Calculated properties

## Cs2ZrI6 [Fm-3m, No. 225]
r²SCAN results
mean atomic volume: 46 Å³ per atom

## cubic ZnSe, +1% isotropic strain within the (001) plane
RPBE results
mean atomic volume: 26 Å³ per atom
lab value: unstrained ZnSe (F-43m): volume = 22.55 Å³/atom (diffraction)

## MgZn7O8 [P3m1, No. 156]
rigid-ion Morse (force field) results
mean atomic volume: 12 Å³ per atom

## SnGe3 [P3m1]
GFN1-xTB (tight binding) results
mean atomic volume: 26 Å³ per atom

## Mo2Sn3S10 [C2/m, No. 12], +2.4% uniaxial deformation along [010]
rev-vdW-DF2 results
mean atomic volume: 21 Å³ per atom

## TaMo3S8 [Pmm2], -1.6% uniaxial strain along [001]
r²SCAN+D3(BJ) results
mean atomic volume: 18 Å³ per atom

## La2NiZnSb4 [P-4m2, No. 115], pressure: 4 GPa
PBEsol results
mean atomic volume: 23 Å³ per atom

## AlB2-type YB2 [P6/mmm]
LDA results
mean atomic volume: 12 Å³ per atom
lab value: volume = 11.98 Å³/atom (diffraction)